According to r2SCAN meta-GGA, CdHgTe2 [R3m] (remark: doubtful) has a direction-averaged lattice contribution to the thermal conductivity at 300 K of 1.554 W m-1 K-1, a lattice contribution to the c-axis thermal conductivity at 300 K of 1.530 W m-1 K-1 and an orientation-averaged phonon thermal conductivity at 300 K for isotopically pure material of 1.561 W m-1 K-1.
According to PET-OMat-S (machine-learned potential), GaAlSb2 [R3m] has a direction-averaged lattice contribution to the thermal conductivity at 300 K of 28.07 W m-1 K-1, a lattice thermal conductivity κ⊥ (normal to c) at 300 K of 28.72 W m-1 K-1, a lattice contribution to the c-axis thermal conductivity at 300 K of 26.78 W m-1 K-1 and an orientation-averaged phonon thermal conductivity at 300 K for isotopically pure material of 28.51 W m-1 K-1.
According to r2SCAN meta-GGA, LiTaPtZn [F-43m] has a direction-averaged lattice contribution to the thermal conductivity at 300 K of 18.14 W m-1 K-1 and an orientation-averaged phonon thermal conductivity at 300 K for isotopically pure material of 18.85 W m-1 K-1.
When BP (F-43m) is measured, the thermal conductivity is 490 W/(m K). When BP (cubic, F-43m) is measured, the thermal conductivity is 500 W/(m K) (298 K). When BP (zincblende, F-43m) is measured, the thermal conductivity is 4.6 W/(cm K). According to PET-OMat-S (machine-learned potential), boron phosphide [R-3m] has a direction-averaged lattice contribution to the thermal conductivity at 300 K of 352.8 W m-1 K-1, a lattice thermal conductivity κ⊥ (normal to c) at 300 K of 377.0 W m-1 K-1, a lattice contribution to the c-axis thermal conductivity at 300 K of 304.4 W m-1 K-1 and an orientation-averaged phonon thermal conductivity at 300 K for isotopically pure material of 386.2 W m-1 K-1.
At the PET-OMAD-S (machine-learned potential) level, InAlPAs [R3m] shows a direction-averaged lattice contribution to the thermal conductivity at 300 K of 29.03 W m-1 K-1, a lattice thermal conductivity κ⊥ (normal to c) at 300 K of 30.92 W m-1 K-1, a lattice contribution to the c-axis thermal conductivity at 300 K of 25.24 W m-1 K-1 and an orientation-averaged phonon thermal conductivity at 300 K for isotopically pure material of 29.10 W m-1 K-1.
According to r2SCAN meta-GGA, MgZn4S4Te [R3m] (remark: doubtful) has a direction-averaged lattice contribution to the thermal conductivity at 300 K of 9.216 W m-1 K-1, a lattice thermal conductivity κ⊥ (normal to c) at 300 K of 11.36 W m-1 K-1, a lattice contribution to the c-axis thermal conductivity at 300 K of 4.928 W m-1 K-1 and an orientation-averaged phonon thermal conductivity at 300 K for isotopically pure material of 9.558 W m-1 K-1.
At the r2SCAN meta-GGA level, AlGa3N4 [P-43m] shows a direction-averaged lattice contribution to the thermal conductivity at 300 K of 129.1 W m-1 K-1 and an orientation-averaged phonon thermal conductivity at 300 K for isotopically pure material of 143.5 W m-1 K-1.
At the PET-OMat-S+D3(BJ) (machine-learned potential) level, Al6As5N [P31m] shows a direction-averaged lattice contribution to the thermal conductivity at 300 K of 27.52 W m-1 K-1, a lattice thermal conductivity κ⊥ (normal to c) at 300 K of 27.37 W m-1 K-1, a lattice contribution to the c-axis thermal conductivity at 300 K of 27.82 W m-1 K-1 and an orientation-averaged phonon thermal conductivity at 300 K for isotopically pure material of 27.52 W m-1 K-1.
According to PET-OMAD-S (machine-learned potential), CdZn4Se5 [R3m] has a direction-averaged lattice contribution to the thermal conductivity at 300 K of 6.141 W m-1 K-1, a lattice thermal conductivity κ⊥ (normal to c) at 300 K of 6.849 W m-1 K-1 and an orientation-averaged phonon thermal conductivity at 300 K for isotopically pure material of 6.321 W m-1 K-1.
According to r2SCAN meta-GGA, Ag2ScAlO4 [P-3m1] (periodic 1/1 multilayer) has a direction-averaged lattice contribution to the thermal conductivity at 300 K of 20.16 W m-1 K-1, a lattice thermal conductivity κ⊥ (normal to c) at 300 K of 18.73 W m-1 K-1 and an orientation-averaged phonon thermal conductivity at 300 K for isotopically pure material of 20.31 W m-1 K-1.
As measured, ZnSnP2 (I-42d) has a thermal conductivity of 4.2 W/(m K) (polycrystal, 300 K, flash thermal diffusivity). At the r2SCAN meta-GGA level, zinc tin phosphide [P-4m2] shows a direction-averaged lattice contribution to the thermal conductivity at 300 K of 46.45 W m-1 K-1, a lattice thermal conductivity κ⊥ (normal to c) at 300 K of 47.77 W m-1 K-1, a lattice contribution to the c-axis thermal conductivity at 300 K of 43.82 W m-1 K-1 and an orientation-averaged phonon thermal conductivity at 300 K for isotopically pure material of 55.23 W m-1 K-1.
Experimentally, unstrained CaMg2Sb2 (P-3m1) has a thermal conductivity of 4.55 W/(m K) (polycrystal, 295 K, laser flash). At the PET-OMat-S (machine-learned potential) level, CaMg2Sb2 [P-3m1] ((0001) biaxial strain, ε = +3%) shows a direction-averaged lattice contribution to the thermal conductivity at 300 K of 3.082 W m-1 K-1, a lattice thermal conductivity κ⊥ (normal to c) at 300 K of 3.194 W m-1 K-1, a lattice contribution to the c-axis thermal conductivity at 300 K of 2.859 W m-1 K-1 and an orientation-averaged phonon thermal conductivity at 300 K for isotopically pure material of 3.108 W m-1 K-1.
According to PET-OMAD-S+D3(BJ) (machine-learned potential), Al5As2Sb3 [I-4m2] (-2% biaxial strain in the (001) plane) has a direction-averaged lattice contribution to the thermal conductivity at 300 K of 22.83 W m-1 K-1, a lattice thermal conductivity κ⊥ (normal to c) at 300 K of 25.50 W m-1 K-1 and an orientation-averaged phonon thermal conductivity at 300 K for isotopically pure material of 23.12 W m-1 K-1.
At the PET-OMAD-S+D3(BJ) (machine-learned potential) level, In2GaAlN4 [R3m] shows a direction-averaged lattice contribution to the thermal conductivity at 300 K of 62.32 W m-1 K-1, a lattice thermal conductivity κ⊥ (normal to c) at 300 K of 73.17 W m-1 K-1 and an orientation-averaged phonon thermal conductivity at 300 K for isotopically pure material of 63.88 W m-1 K-1.
At the PET-OMat-S (machine-learned potential) level, MgZnO2 [Pmmn] (at p = 12 GPa) shows a direction-averaged lattice contribution to the thermal conductivity at 300 K of 15.61 W m-1 K-1 and an orientation-averaged phonon thermal conductivity at 300 K for isotopically pure material of 15.93 W m-1 K-1.
At the PET-OMat-S (machine-learned potential) level, chalcopyrite zinc silicon phosphide [I-42d] (+0.8% axial strain in the [100] direction) shows a direction-averaged lattice contribution to the thermal conductivity at 300 K of 23.81 W m-1 K-1, a lattice thermal conductivity κ⊥ (normal to c) at 300 K of 23.83 W m-1 K-1, a lattice contribution to the c-axis thermal conductivity at 300 K of 23.78 W m-1 K-1 and an orientation-averaged phonon thermal conductivity at 300 K for isotopically pure material of 24.68 W m-1 K-1.
According to PET-MAD-S 1.6+D3(BJ) (machine-learned potential), Al3P2Sb [I-4m2] (-1% axial strain in the [001] direction) has a direction-averaged lattice contribution to the thermal conductivity at 300 K of 32.44 W m-1 K-1, a lattice thermal conductivity κ⊥ (normal to c) at 300 K of 37.61 W m-1 K-1 and an orientation-averaged phonon thermal conductivity at 300 K for isotopically pure material of 32.88 W m-1 K-1.
According to PET-MAD-S 1.6 (machine-learned potential), MgB2C2 [Pnnm] (at p = 15 GPa) has a direction-averaged lattice contribution to the thermal conductivity at 300 K of 64.30 W m-1 K-1 and an orientation-averaged phonon thermal conductivity at 300 K for isotopically pure material of 73.47 W m-1 K-1.
According to PET-OMAD-S+D3(BJ) (machine-learned potential), K3TeF [Pm-3m] has a direction-averaged lattice contribution to the thermal conductivity at 300 K of 1.264 W m-1 K-1 and an orientation-averaged phonon thermal conductivity at 300 K for isotopically pure material of 1.271 W m-1 K-1.
At the GGA-PBEsol level, thallium gallium diselenide [Pmn2_1] shows a direction-averaged lattice contribution to the thermal conductivity at 300 K of 1.191 W m-1 K-1 and an orientation-averaged phonon thermal conductivity at 300 K for isotopically pure material of 1.197 W m-1 K-1.
At the r2SCAN meta-GGA level, Cd2SeS [P-4m2] (4 + 4 superlattice) (remark: doubtful: the k-mesh, or the interpolation on it, may be too coarse) shows a direction-averaged lattice contribution to the thermal conductivity at 300 K of 6.092 W m-1 K-1, a lattice contribution to the c-axis thermal conductivity at 300 K of 5.624 W m-1 K-1 and an orientation-averaged phonon thermal conductivity at 300 K for isotopically pure material of 6.245 W m-1 K-1.
According to PET-OMAD-S+D3(BJ) (machine-learned potential), TiSi2C3 [P3m1] (+1% biaxial strain in the (10-10) plane) has a direction-averaged lattice contribution to the thermal conductivity at 300 K of 117.1 W m-1 K-1, a lattice thermal conductivity κ⊥ (normal to c) at 300 K of 147.8 W m-1 K-1, a lattice contribution to the c-axis thermal conductivity at 300 K of 55.76 W m-1 K-1 and an orientation-averaged phonon thermal conductivity at 300 K for isotopically pure material of 131.3 W m-1 K-1.
Experiment gives unstrained CdF2 (Fm-3m) a thermal conductivity of 4.4 W/(m K) (300 K, steady-state longitudinal heat flow). At the GGA-PBEsol level, cubic cadmium fluoride (-1.5% axial strain in the [111] direction) (remark: doubtful: two programs disagree under PBEsol) shows a direction-averaged lattice contribution to the thermal conductivity at 300 K of 3.791 W m-1 K-1, a lattice thermal conductivity κ⊥ (normal to c) at 300 K of 3.714 W m-1 K-1, a lattice contribution to the c-axis thermal conductivity at 300 K of 3.945 W m-1 K-1 and an orientation-averaged phonon thermal conductivity at 300 K for isotopically pure material of 3.799 W m-1 K-1.
According to PET-OMat-S (machine-learned potential), Cd3ZnS4 [P-43m] has a direction-averaged lattice contribution to the thermal conductivity at 300 K of 11.20 W m-1 K-1 and an orientation-averaged phonon thermal conductivity at 300 K for isotopically pure material of 11.74 W m-1 K-1.